Simulation summary

Compound	Space group	Case	Method	Remark	Volume [Å³ per atom]	experimental value
orthorhombic GeS	Pnma	-	rev-vdW-DF2	-	20.9	volume 20.54 Å³/atom (diffraction)
Ba4ZrTaRu2O12	R-3m, rhombohedral	(0001) in-plane biaxial strain of -1%	PBEsol	-	13.8	-
PtPd2Cu9	P4/mmm, tetragonal	uniaxially strained by -1% along [100]	r2SCAN	-	12.4	-
Mo2CoB2	Immm	-	PET-OMat-S (machine-learned potential)	-	10.2	-
Rb2SiSb2	Ibam	-	r2SCAN	-	39.5	-
Mn3PtPdNi7	Pmmm, orthorhombic	-	SOGGA	-	11.6	-
La2TiZnSb2O2	P-4m2, tetragonal	-	r2SCAN	-	21.6	-
K2LiRhF6	Fm-3m, cubic	-	rSCAN	-	12.9	-
Sr2CaBr6	C2/m, monoclinic	uniaxially strained by -1.5% along [001]	HSE06+D3	-	34.3	-
Hf3Pt4Ge4	Immm, orthorhombic	-	vdW-DF3-opt1	-	16.8	-
Ti2ZrRuN4	P-6m2, hexagonal	under 3 GPa	r2SCAN+SOC	-	10.4	-
Hf3NbC2Si2	P3m1	-	revTPSS	-	14.8	-
Kr	Fm-3m, cubic	-	HSE06+D3	-	55.9	-
HfTa	Pm-3m, cubic	(001) in-plane biaxial strain of -1.5%	LDA	-	18.5	-
La4Zn4Al3In	Pm	-2.25% uniaxial strain along [100]	HISS	-	23.7	-
InGa4Al2As7	R3m	-	PBEsol	-	23.5	-
Cd3Be3SSe5	Cm, monoclinic	-	HSE06	-	22.0	-
Mn3FeHg2Al2	Fmmm, orthorhombic	-	r2SCAN	doubtful	15.8	-
BaSrMg5Cu5	Pmmm	-	PET-OMat-S (machine-learned potential)	-	21.7	-
IrCuO4	Cmmm, orthorhombic	-	r2SCAN	-	10.2	-
Zr5Tl	Cmmm, orthorhombic	-	PET-OMat-S (machine-learned potential)	-	23.0	-
Y4PtAl3	Pmm2	-	MACE-MPA-0 (machine-learned potential)	-	24.2	-
Mg2SnSe4	Fd-3m	+1.6% biaxial strain in the (001) plane	MS0	-	25.2	-
Zr2IrNiGe4	Pm, monoclinic	-	r2SCAN	-	17.3	-